First-principles data

| Compound | Symmetry | System | Method | Remark | Result | expt. |
|---|---|---|---|---|---|---|
| awaruite (Ni3Fe) | - | sodium substitutional on nickel, 1 of 24 replaced | HSE06 | doubtful: it includes the strain energy of another functional's geometry | substitution energy 2.93 eV | - |
| ScPt2Zn | No. 123 | (110)-oriented surface, slab thickness = 9.3 Å | LDA | - | vacuum work function 4.56 eV | - |
| CoPdSi4 | R-3m | (11-20) surface, 7.7 Å film | r2SCAN | - | vacuum work function 4.97 eV | - |
| Ag2HgSiS3Te | Cm | - | PBEsol | - | ΔHf -0.26 eV atom⁻¹ | - |
| TaCoNi2 | I-4m2 | (100) surface, 9.1 Å film | LDA | doubtful: it includes the strain energy of another functional's geometry | surface energy 3.22 J m-2 | - |
| Hf2Ti2N3 | C2/m | (001) surface, 5.1 Å film | r2SCAN | - | D(E) averaged from about 0.2 eV below to about 0.2 eV above EF 0.748 states/eV per atom | - |
| BaTiO3 | No. 12 | (001)-oriented surface, slab thickness = 12.1 Å | r2SCAN | - | ionization potential (IP) 6.32 eV | - |
| Ag4Cu | No. 15 | - | PET-MAD-S 1.6 (machine-learned potential) | - | ΔHf 0.07 eV atom⁻¹ | - |
| Ni7In3 | C2/m | (100) surface, 19.5 Å film | HSE06 | doubtful: it includes the strain energy of another functional's geometry | surface energy 1.49 J m-2 | - |
| Hf2ZnC | No. 166 | neutral zinc vacancy, 28-atom supercell, referenced to the pure elements | PBEsol | - | energy of formation 1.69 eV | - |
| 3R-AgInO2 | - | zirconium substitutional on indium, 1 of 7 replaced | HSE06 | - | calculated largest energy gap near the Fermi level 1.649 eV; calculated E_LUMO − E_HOMO 0.000 eV | undoped AgInO2 (3-layer polytype, R-3m): band gap = 2.05 eV (powder, diffuse reflectance) |
| Ti3IrCo2 | No. 164 | nickel substitutional on cobalt (site 2 of 3), 1 of 12 replaced | r2SCAN | doubtful | D(E) averaged from about 0.4 eV below to about 0.4 eV above EF 0.640 states/eV per atom; spin polarization around the Fermi energy 45.00 %; total spin magnetic moment of the cell 16.52 μ_B; largest local magnetic moment (spin contribution) 1.609 μ_B | - |
| omega-phase Ti | - | (10-11)-oriented surface, slab thickness = 11.4 Å | r²SCAN+rVV10 | - | D(E) averaged from about 0.2 eV below to about 0.2 eV above EF 1.264 states/eV per atom | - |
| La3ScO6 | No. 38 | (010)-oriented surface, slab thickness = 18.7 Å | HSE06 | - | electron affinity (EA) 1.50 eV | - |
| In6P2As3Sb | Pmm2 | neutral In vacancy (site 4 of 4), 24-atom cell | r²SCAN+D3(BJ) | - | calculated E_LUMO − E_HOMO 0.000 eV | - |
| Ba2MgZn3Si4 | No. 115 | - | r²SCAN+SOC | - | ΔHf -0.31 eV atom⁻¹ | - |